Simulation summary

When Ba2LiOsO6 [Fm-3m] is calculated with r2SCAN meta-GGA, the electronic DOS in a window of about ±0.4 eV centered on the Fermi energy is 0.546 states/eV per atom.
When a two-dimensional (2D) nanosheet of LiH2N [C2/c] (3-layer-thick film) is calculated with HSE06+D3, the calculated band gap is 4.10 eV.
We ran r2SCAN+rVV10 on K2PtCl6-type K2TiCl6 (111) (slab thickness = 16.9 Å) and found that its valence band maximum below the vacuum level is 7.02 eV.
When Cs2AuBr7 (100) [I4/mmm] (slab thickness = 15.9 Å) is calculated with HSE06 hybrid DFT, the calculated lowest direct band-gap energy E_dir is 2.160 eV.
When TiTa2W8 (001) [C2/m] (slab thickness = 13.7 Å) is calculated with HSE06 hybrid DFT (remark: doubtful: it includes the strain energy of another functional's geometry), the γ_surf is 3.85 J/m^2.
We ran SevenNet-l3i5 (machine-learned potential) on a barium atom occupying a lanthanum lattice site (BaLa) in LaRuSi2 [P21/m] (on 1 of 8 sublattice sites) and found that its substitution energy E_sub is 1.56 eV.
We ran HSE06 hybrid DFT on RhZn2Al6 (10-10) [P-62m] (slab thickness = 6.1 Å) and found that its vacuum work function is 4.45 eV.
We ran DFT (PBEsol) on ZnGa2S2Te2 [P1] and found that its average volume per atom is 25.1 Å3/atom.
When BaPtTe (11-20) [P63/mmc] (slab thickness = 4.6 Å) is calculated with DFT (PBEsol), the vacuum work function is 2.85 eV.
We ran DFT (PBEsol) on a neutral vacancy on the palladium sublattice (VPd) (site 6 of 6) in Pd15CuIn4 [P4/mmm] (40-atom supercell) and found that its electronic DOS in a window of about ±0.4 eV centered on the Fermi energy is 0.778 states/eV per atom.
When L10 FeNi [P4/mmm] is calculated with mBEEF, the total magnetic moment per atom is 1.72 μB per atom. As measured, Fe0.5Ni0.5 (alloy, Fm-3m) has a saturation moment per atom of 1.65 μB (magnetisation).
We ran r2SCAN+D3(BJ) on Sc4Pd2CuGa [R-3m] and found that its electronic DOS in a window of about ±0.4 eV centered on the Fermi energy is 0.600 states/eV per atom.
We ran HSE03 on a neutral vacancy on the carbon sublattice (VC) (next to 5 Hf and 1 Zr) in HfZrCN [P4mm] (48-atom supercell) and found that its electronic DOS in a window of about ±0.4 eV centered on the Fermi energy is 0.221 states/eV per atom.
We ran PET-OMAD-S (machine-learned potential) on La2W3O12 [C2/c] and found that its average volume per atom is 15.4 Å3/atom.
We ran r2SCAN meta-GGA on Ti2Fe2Rh2GaAl [P-4m2] and found that its lattice parameter a is 4.190 Å and its c lattice constant is 5.926 Å.
When In2AlSb3 (010) [Cm] (slab thickness = 5.8 Å) is calculated with HSE06 hybrid DFT, the calculated band gap is 0.00 eV.